Calculated properties

Formula & Symmetry & System & Method & V/N [Å3/atom] & observed \\
\hline
Ta2V4FeIr & Pm & +1% uniaxial strain along [010] & PET-OMat-S (machine-learned potential) & 14.5 & - \\
C$_{4}$Te$_{6}$ & P2$_{1}$/c, No. 14 & - & r2SCAN+D3(BJ) & 26.9 & - \\
bismuth-IV & - & +3% uniaxial strain along [001] & DFT (PBEsol) & 31.1 & unstrained Bi (R-3m): volume 35.39 Å³/atom (diffraction) \\
Ca$_{2}$AlNbO$_{6}$ & Fm-3m, No. 225 & - & DFT-LDA & 10.9 & - \\